Calculated properties

orthorhombic C₂TaZr (Pmmn); PBEsol; bulk modulus 288 GPa
cubic AlTaTiW (F4̄3m); PET-MAD-S 1.6 (machine-learned potential); bulk modulus 154 GPa
Mn2CoZn (P4mm); PET-OMat-S (machine-learned potential); bulk modulus 93 GPa
cubic Cu₂HfZn (Fm3̄m); PET-OMAD-S (machine-learned potential); bulk modulus 133 GPa
tetragonal Cs₂H₄Pb (I4/mmm); PBEsol+SOC; bulk modulus 18 GPa
monoclinic Br₅IIn₂Sn₂ (Cm); PET-MAD-S 1.6 (machine-learned potential); bulk modulus 10 GPa
ScGa2AlN4 (P3m1); PBEsol; bulk modulus 176 GPa
InGa2AlSbAs3 (Amm2); PBEsol; bulk modulus 60 GPa
alpha-stannous sulfide (Pnma), at 3 GPa; PET-OMAD-S (machine-learned potential); bulk modulus 58 GPa; vs experiment: SnS (Pnma): bulk modulus = 36.6 GPa (synchrotron powder XRD under pressure)
Rh (R-3m); PET-OMAD-S (machine-learned potential); bulk modulus 287 GPa; vs experiment: Rh (Fm-3m): bulk modulus = 270.4 GPa (300 K)
rhombohedral CoCu₃NiTa (R3m); PBEsol; bulk modulus 216 GPa
trigonal Ba₃O₉PbSnZr (P3m1); MACE-MPA-0 (machine-learned potential); bulk modulus 127 GPa